Formula & Symmetry & System & Method & Remark & Enthalpy of formation [eV atom⁻¹] & expt. \\
\hline
Sc5SeTe4 & R-3m & - & MS-PBEl & - & -1.21 & - \\
Hg3SnSeTe3 & R3m & - & GGA-PBEsol & - & -0.16 & - \\
HfWSi & P-62m & - & PET-OMat-S (machine-learned potential) & - & -0.54 & - \\
Lu2SSe2 & C2 & - & GGA-PBEsol & doubtful: it relaxed to a cell whose proportions differ from the given one's by over 8% & -1.86 & - \\
BaLa2ZnS5 & I4/mcm & - & GGA-PBEsol & - & -1.93 & - \\
Cu3IrZn8 & Pm-3m & - & HSE & - & 0.07 & - \\
Ti4NbCo5 & P4/mmm & - & GGA-PBEsol & - & -0.36 & - \\
full-Heusler TiCo2Sn & - & - & PET-OMat-S (machine-learned potential) & - & -0.38 & formation enthalpy -154 kJ/mol (powder, 298 K, high-temperature direct synthesis calorimetry) \\
CoRuZrSi2 & F222 & - & HSE & - & -0.81 & - \\
Ag2TeS & Cmc21 & - & MACE-MPA-0 (machine-learned potential) & - & -0.03 & - \\
NaPbMnH6 & F-43m & - & RPA@PBEsol & doubtful: it includes the strain energy of another functional's geometry & 0.14 & - \\
BaAl2ZrO6 & R32 & - & RPA@r2SCAN & - & -3.19 & - \\
Zr4Pt2NiPd & P1 & P1 configuration, 56% heteroatomic pairs & BEEF-vdW & doubtful: it includes the strain energy of another functional's geometry & -0.78 & - \\
Cu3In2Bi & Amm2 & - & r²SCAN & - & 0.17 & - \\
Ti2F3Br3 & Amm2 & - & rev-vdW-DF2 & - & -2.33 & - \\
In3Al2As5 & R-3m & - & WC & - & -0.14 & - \\